BP (space group P63/mmc) by PBE+D2 => mean atomic volume 15.0 Å3/atom; vs experiment: BP (F-43m): volume = 11.68 Å³/atom (diffraction)
ordered ZnSe$_{0.5}$S$_{0.5}$ (space group P3m1) by PET-OMat-S (machine-learned potential) => mean atomic volume 21.9 Å3/atom
CuIn$_{2}$ (space group Amm2), at 2 GPa by PBEsol => mean atomic volume 20.8 Å3/atom
HfSi$_{4}$WZr$_{2}$ (space group Pm) by PET-OMat-S (machine-learned potential) => mean atomic volume 16.6 Å3/atom
HfWTi2O8 (space group Imm2), -0.8% uniaxial strain along [010] by PBEsol => mean atomic volume 11.1 Å3/atom
ordered Cd$_{0.5}$Hg$_{0.5}$S (space group P3m1), +1.6% biaxial strain in the (10-10) plane by Stillinger-Weber (force field) => mean atomic volume 25.5 Å3/atom
Cd3S2Te (space group P3m1), -1% biaxial strain in the (0001) plane by LDA => mean atomic volume 26.6 Å3/atom
AlMnRuTa (space group F$\bar{4}$3m), -1.5% biaxial strain in the (001) plane by vdW-DF-cx => mean atomic volume 13.6 Å3/atom
NbSe$_{8}$W$_{3}$ (space group Imm2), -1.5% uniaxial strain along [001] by PBE+D3(BJ) => mean atomic volume 19.9 Å3/atom
TaC (space group P3m1), at 8 GPa by r²SCAN => mean atomic volume 13.5 Å3/atom; vs experiment: TaC (Fm-3m) at ambient pressure: volume = 11.04 Å³/atom (diffraction)
GeO$_{8}$Si$_{2}$Zr (space group P$\bar{1}$) by r²SCAN => mean atomic volume 9.3 Å3/atom
ordered InP$_{0.5}$As$_{0.5}$ (space group R3m) by PBE => mean atomic volume 28.0 Å3/atom
Bi$_{2}$O$_{7}$Os$_{2}$ (space group Fd$\bar{3}$m) by PBEsol => mean atomic volume 12.6 Å3/atom
Ca$_{2}$Pb$_{3}$Sn$_{3}$ (space group P$\bar{4}$m2), +0.75% biaxial strain in the (001) plane by PET-OMAD-S (machine-learned potential) => mean atomic volume 27.5 Å3/atom
thortveitite-type As$_{2}$Mg$_{2}$O$_{7}$ by PBE => mean atomic volume 12.3 Å3/atom; vs experiment: volume = 11.77 Å³/atom (diffraction)
IrRh (space group P4/mmm), -0.75% biaxial strain in the (001) plane by PBE => mean atomic volume 14.1 Å3/atom
AlH$_{2}$ScTe$_{2}$ (space group Pmm2), at 4 GPa by PET-OMat-S (machine-learned potential) (remark: doubtful: it relaxed to a cell whose proportions differ from the given one's by over 8%) => mean atomic volume 16.6 Å3/atom
LuS (space group P6$_{3}$/mmc) by PBE+D3(BJ) => mean atomic volume 19.3 Å3/atom; vs experiment: LuS (Fm-3m): volume = 19.12 Å³/atom (diffraction)
Sn3Ge3Si2 (space group Pmm2), +1% uniaxial strain along [010] by PET-OMAD-S (machine-learned potential) => mean atomic volume 26.3 Å3/atom
Pb3Hf2TiO9 (space group P4/mmm) by MS2 => mean atomic volume 13.3 Å3/atom
SnZn3S4 (space group Cmmm) by PBEsol => mean atomic volume 17.6 Å3/atom
PtAl4 (space group I4/m) by PBEsol => mean atomic volume 15.1 Å3/atom
beta-Co, at 20 GPa by r²SCAN => mean atomic volume 10.0 Å3/atom; vs experiment: Co (Fm-3m) at ambient pressure: volume = 11.13 Å³/atom (diffraction)
HfO$_{8}$TaTi$_{2}$ (space group Cmmm) by SevenNet-l3i5 (machine-learned potential) => mean atomic volume 11.6 Å3/atom